First-principles data

Within HSEsol, a free-standing 2D crystal of HfSSe$_2$SnTe (remark: doubtful: the step to a band edge, which was taken from another method's bands, may not hold here) is found to have a vacuum work function of 5.70 eV. A (11-20) slab of SrSi$_2$ (strontium silicide) (R-3m) (7.8 Å film) was studied in r2SCAN+D3(BJ), where its vacuum work function equals 2.93 eV. Within vdW-DF-cx, a (11-20) slab of AgCrSeTe (R3m) (8.6 Å film) is found to have a vacuum work function of 5.15 eV. Within GGA-PBE, the (11-20) surface of ScTiCN (R3m) (9.4 Å film) is found to have a vacuum work function of 3.48 eV. A (001) slab of pyrite-type PdSe$_2$ (12.5 Å film) was studied in GGA-PBE, where its vacuum work function equals 4.93 eV. Measurements on PdSe2 (puckered pentagonal layered, Pbca) find a work function of 4.88 eV (film, 20 layers, Kelvin probe force microscopy). Within GGA-PBE, the (100) surface of HfZrO4 (Cmmm) (3.5 Å film) is found to have a vacuum work function of 5.84 eV. A (100) slab of orthorhombic PtSi (8.4 Å film) was studied in GGA-PBEsol, where its vacuum work function equals 5.03 eV. Experiment gives PtSi (Pnma) a work function of 4.97 eV. A film, in (110) orientation, of Li$_2$AgPb intermetallic (about 9 Å thick, with Na for the outermost Pb) was studied in GGA-PBEsol, where its vacuum work function equals 2.77 eV.